Experiment gives KAlO2 (Pbca) a volume of 14.35 Å³/atom (diffraction). We ran GGA-PBEsol on KAlO<sub>2</sub> (Fd-3m) and found that its mean atomic volume is 16.1 A^3/atom.

When SnSi7 (P-4m2) is calculated with DFT-LDA, the mean atomic volume is 21.2 A^3/atom.

Experimentally, unstrained GaCl2 (Pnna) has a volume of 27.92 Å³/atom (diffraction). When GaCl<sub>2</sub> (Pnna) (ε<sub>biax</sub> = +3% in the (001) plane) is calculated with GGA-PBEsol, the mean atomic volume is 27.8 A^3/atom.

We ran r²SCAN on B20 CoSi and found that its mean atomic volume is 10.5 A^3/atom.

When TiMoN<sub>2</sub> (P-6) (ε<sub>biax</sub> = +3% in the (0001) plane) is calculated with PET-OMat-S (machine-learned potential), the mean atomic volume is 11.0 A^3/atom.

When Cu<sub>2</sub>ZrP<sub>2</sub> (P-3m1) (ε<sub>biax</sub> = +0.8% in the (0001) plane) is calculated with MACE-MPA-0 (machine-learned potential), the mean atomic volume is 15.7 A^3/atom.

We ran SevenNet-l3i5 (machine-learned potential) on V<sub>2</sub>AlC MAX phase (P6<sub>3</sub>/mmc) and found that its mean atomic volume is 12.1 A^3/atom.

We ran GGA-PBE on Ge<sub>2</sub>Sb<sub>2</sub>S<sub>2</sub>Te<sub>3</sub> (Cm) and found that its mean atomic volume is 30.4 A^3/atom.

When MgSr<sub>2</sub>TeO<sub>6</sub> (P4/mmm) (pressurized to 2 GPa) is calculated with GGA-PBEsol, the mean atomic volume is 12.7 A^3/atom.

In experiments on unstrained BaTiO3 (Pm-3m), the volume is 13.61 Å³/atom (diffraction). We ran rigid-ion Morse (force field) on cubic BaTiO<sub>3</sub> (Pm-3m) (ε<sub>biax</sub> = -0.75% in the (001) plane) and found that its mean atomic volume is 12.7 A^3/atom.

We ran rev-vdW-DF2 on PtN<sub>6</sub>H<sub>12</sub>O<sub>4</sub> (C2/m) (remark: doubtful: the cells may be in different spin or electronic states, so their differences needn't come from the stated change) and found that its mean atomic volume is 7.2 A^3/atom.

We ran GGA-PBEsol on Mg2SSe (P3m1) and found that its mean atomic volume is 24.3 A^3/atom.

When WO3 (P21/c) at ambient pressure is measured, the volume is 13.22 Å³/atom (diffraction). When WO<sub>3</sub> (P-42<sub>1</sub>m) (pressurized to 8 GPa) is calculated with MACE-MPA-0 (machine-learned potential), the mean atomic volume is 13.9 A^3/atom.

We ran GGA-PBEsol on ordered Cd<sub>0.875</sub>Mg<sub>0.125</sub>Se (P3m1) and found that its mean atomic volume is 28.0 A^3/atom.

When CdGeH<sub>3</sub>F<sub>3</sub> (Pmmm) is calculated with GGA-PBEsol, the mean atomic volume is 14.4 A^3/atom.

In the lab, SrHg (Pm-3m) shows a volume of 30.93 Å³/atom (diffraction). We ran r2SCAN+D3(BJ) on SrHg (Pm-3m) and found that its mean atomic volume is 30.8 A^3/atom.

We ran rev-vdW-DF2 on ZrWS<sub>4</sub> (P2/m) (pressurized to 1 GPa) and found that its mean atomic volume is 19.0 A^3/atom.

We ran MACE-MPA-0 (machine-learned potential) on InGaNSb (P3m1) (ε<sub>biax</sub> = +3% in the (0001) plane) and found that its mean atomic volume is 23.4 A^3/atom.

When Cs<sub>2</sub>SnGeI<sub>6</sub> (P4/m) (-3% uniaxial strain parallel to [100]) is calculated with GGA-PBEsol, the mean atomic volume is 42.4 A^3/atom.

We ran PET-OMat-S (machine-learned potential) on Pd<sub>5</sub>CoGeSi<sub>2</sub> (Amm2) and found that its mean atomic volume is 14.3 A^3/atom.

When InP (F-43m) at ambient pressure is measured, the volume is 25.27 Å³/atom (diffraction). We ran GFN1-xTB (tight binding) on WZ InP (pressurized to 0.5 GPa) and found that its mean atomic volume is 26.5 A^3/atom.

We ran GGA-PBE on SrCaCu<sub>2</sub>O<sub>4</sub> (I4/mmm) (ε<sub>biax</sub> = -1% in the (001) plane) and found that its mean atomic volume is 12.6 A^3/atom.

We ran r²SCAN on YSc<sub>2</sub>N<sub>3</sub> (C2/m) (ε<sub>biax</sub> = +0.5% in the (001) plane) and found that its mean atomic volume is 12.6 A^3/atom.

In the lab, PbSnO3 (Fd-3m) shows a volume of 15.39 Å³/atom (diffraction). When cubic perovskite PbSnO<sub>3</sub> (Pm-3m) is calculated with SCAN, the mean atomic volume is 13.5 A^3/atom.